Compound  Symmetry  System  Functional  Remark  Volume [Å³/atom]  measured
Ir2I5Br  Cm  -  optPBE-vdW  -  33.7  -
Cd5Hg2STe6  Cm  -1.2% biaxial strain in the (001) plane  Stillinger-Weber (force field)  -  32.1  -
Sc4IrCo  P4/mmm, #123  -  TPSS  -  19.3  -
VSn4S4Se6  P3m1  -  r2SCAN+rVV10  -  24.0  -
GdNiIn2  Cmcm  -  PET-OMat-S (machine-learned potential)  -  21.3  -
Ni3Cu5  P4mm, #99  -  PET-OMat-S (machine-learned potential)  -  11.3  -
C4HN5  P21/c, #14  -  r2SCAN+D3(BJ)  -  12.2  volume = 12.72 Å³/atom (200 K, diffraction)
Ca2HfBiO6  R3, #146  uniaxially strained by +3% along [1-100]  DFT (PBEsol)  -  14.0  -
BaCaMg4As4  Cmme, #67  -  DFT (PBEsol)  -  24.0  -
AlAsO4  P1, #1  -  DFT (r2SCAN)  -  14.8  AlAsO4 (P3121): volume = 13.68 Å³/atom (diffraction)
TiTa2SnSe8  P2/m, #10  -  r2SCAN+rVV10  -  23.6  -
Y2Ni3ZnGe4  P-4m2, #115  under 4 GPa  DFT (r2SCAN)  -  15.7  -
Si3Ge5  R3m, #160  (0001) plane strained biaxially by +1.5%  MACE-MPA-0 (machine-learned potential)  -  22.7  -
Ca2BiI  R-3m, #166  -  MACE-MPA-0 (machine-learned potential)  -  37.3  -
K2CrSe2  Ibam, #72  -  PET-OMat-S (machine-learned potential)  not the ground state  31.1  -
ZnIn4As4S  R3m, #160  -  PET-OMAD-S (machine-learned potential)  -  26.7  -
Ca2TaO3  C2/m  -  PET-OMat-S (machine-learned potential)  -  12.4  -
Zn2Ge2PAs3  P1, #1  uniaxially strained by +1% along [100]  DFT (PBEsol)  -  21.9  -
Ru2Cu3  R-3m, #166  -  r2SCAN+rVV10  -  12.5  -
SrPdIrAl5  Imm2, #44  -  DFT (r2SCAN)  -  18.9  -
MgV2O5  Cmcm, #63  -  DFT (PBEsol)  -  10.9  -
MnNi2  C2/m, #12  uniaxially strained by +2.25% along [010]  MEAM (force field)  -  11.5  -
ZnS  P63mc, #186  under 10 GPa  PET-MAD-S 1.6+D3(BJ) (machine-learned potential)  -  17.4  ZnS (16-layer polytype, P63mc) at ambient pressure: volume = 19.78 Å³/atom (diffraction)
Hf3Fe4Ga  R-3m, #166  -  rVV10  -  14.8  -